Simulation summary

trigonal Hg₃Cd₃Se₅Te in P3m1, In_Hg center (site 1 of 3), x_In = 11.1% by r2SCAN → a-axis lattice constant 4.433 Å, c-axis lattice parameter 21.54 Å, average bond length at the dopant site (4 nearest neighbors) 2.750 Å, relative change in volume per atom 0.824 %
orthorhombic GaIn₃P₄ in Pmm2, ε_biaxial = +1.5%, strain plane (001) by PBEsol → a-axis lattice constant 4.134 Å, cell parameter along the b axis 8.286 Å, c-axis lattice parameter 5.677 Å
Bi2S3, sheet by PBEsol → a-axis lattice constant 3.985 Å, height difference Δz between the highest and lowest atoms 6.599 Å
Sn4S7Se in Cm by PBE+D3(BJ) → a-axis lattice constant 13.30 Å, cell parameter along the b axis 3.690 Å, c-axis lattice parameter 12.77 Å, crystal density 4.697 g/cm³, average nearest-neighbor distance ⟨dNN⟩ 2.590 Å, conventional unit-cell parameter β 118.6 deg
monoclinic PtSnS₄ in C2/m by PBE+D3(BJ) → a-axis lattice constant 12.48 Å, cell parameter along the b axis 3.615 Å, c-axis lattice parameter 6.256 Å, crystal density 5.984 g/cm³, average nearest-neighbor distance ⟨dNN⟩ 2.427 Å, conventional unit-cell parameter β 119.6 deg
rhombohedral SmRbS₂ in R-3m by PBEsol → a-axis lattice constant 4.136 Å, c-axis lattice parameter 22.50 Å, crystal density 4.483 g/cm³, average nearest-neighbor distance ⟨dNN⟩ 2.924 Å, minimum distance between any two atoms 2.793 Å [expt.: a = 4.141, c = 22.86 Å (α-NaFeO2 type, X-ray diffraction)]
NiSi2 in Fm-3m by PBE → a-axis lattice constant 5.451 Å [expt.: a = 5.406 Å (cubic)]
orthorhombic VTaO₅ in Pnma, Zr_Ta center, 1-in-4 replacement by PBEsol → a-axis lattice constant 12.01 Å, cell parameter along the b axis 5.597 Å, c-axis lattice parameter 7.051 Å, average bond length at the dopant site (6 nearest neighbors) 2.070 Å, relative change in volume per atom 2.436 %
orthorhombic Zr₂SrBaO₆ in Imm2 by PBEsol (remark: doubtful) → a-axis lattice constant 5.858 Å, cell parameter along the b axis 8.238 Å, c-axis lattice parameter 5.875 Å
In2GaAlAs4 in R3m, Ge substituting for Ga, 1 in 4 by PBEsol → a-axis lattice constant 4.177 Å, c-axis lattice parameter 40.82 Å, average bond length at the dopant site (4 nearest neighbors) 2.532 Å, relative change in volume per atom 0.790 %
rhombohedral GeSb₂Te₄ in R3m by r2SCAN → a-axis lattice constant 4.259 Å, c-axis lattice parameter 43.23 Å
tetragonal In₂Ag₉Au in P4/mmm by PBEsol → a-axis lattice constant 4.105 Å, c-axis lattice parameter 12.37 Å
ScBi2SbTe6, sheet by PBEsol → a-axis lattice constant 4.241 Å, cell parameter along the b axis 7.420 Å, height difference Δz between the highest and lowest atoms 7.344 Å
tetragonal Zn₅Se₄Te in I-4m2 by PBEsol → a-axis lattice constant 4.052 Å, c-axis lattice parameter 28.51 Å, crystal density 5.465 g/cm³, average nearest-neighbor distance ⟨dNN⟩ 2.465 Å, minimum distance between any two atoms 2.451 Å
cubic In₄CdMgO₈ in F-43m by PBEsol → a-axis lattice constant 9.089 Å
trigonal AlGa₅As₅Sb in P3m1, Ge_As center (site 1 of 5), x_Ge = 5% by PBEsol → a-axis lattice constant 4.035 Å, c-axis lattice parameter 20.09 Å, average bond length at the dopant site (4 nearest neighbors) 2.424 Å, relative change in volume per atom -0.270 %
Ti5NbN6 in C2/m by PBEsol → a-axis lattice constant 9.936 Å, cell parameter along the b axis 2.995 Å, c-axis lattice parameter 8.468 Å, crystal density 6.062 g/cm³, average nearest-neighbor distance ⟨dNN⟩ 2.095 Å, conventional unit-cell parameter β 115.2 deg
hexagonal Zn₂CdO₃ in P6₃mc by r2SCAN → a-axis lattice constant 3.333 Å, c-axis lattice parameter 16.58 Å
CuAu-ordered InCuS₂, Co_Cu center, 1-in-8 replacement by PBEsol → a-axis lattice constant 3.888 Å, c-axis lattice parameter 5.487 Å, average bond length at the dopant site (4 nearest neighbors) 2.216 Å, relative change in volume per atom -0.137 %
SnGe in F-43m, As substituting for Ge, 25% As by PBE → a-axis lattice constant 6.269 Å, average bond length at the dopant site (4 nearest neighbors) 2.752 Å, relative change in volume per atom 3.111 %
monoclinic Hf₆C₅N in C2/m by PBEsol → a-axis lattice constant 16.87 Å, cell parameter along the b axis 3.249 Å, c-axis lattice parameter 5.626 Å, conventional unit-cell parameter β 109.5 deg
cubic SnRbCsI₆ in F-43m, Hf_Sn center, 1-in-4 replacement by PBEsol → a-axis lattice constant 11.51 Å, average bond length at the dopant site (6 nearest neighbors) 2.826 Å, relative change in volume per atom 0.265 %
cubic SnBaO₃ by PBE → a-axis lattice constant 4.182 Å [expt.: a = 4.115 Å (cubic perovskite)]
FeB-type MnB in Pnma by PBE → a-axis lattice constant 5.441 Å, cell parameter along the b axis 2.981 Å, c-axis lattice parameter 4.112 Å, crystal density 6.548 g/cm³, average nearest-neighbor distance ⟨dNN⟩ 1.982 Å, minimum distance between any two atoms 1.803 Å [expt.: a = 5.56, b = 2.977, c = 4.145 Å (diffraction, on the paper's own axes), density = 6.2 g/cm³ (288 K)]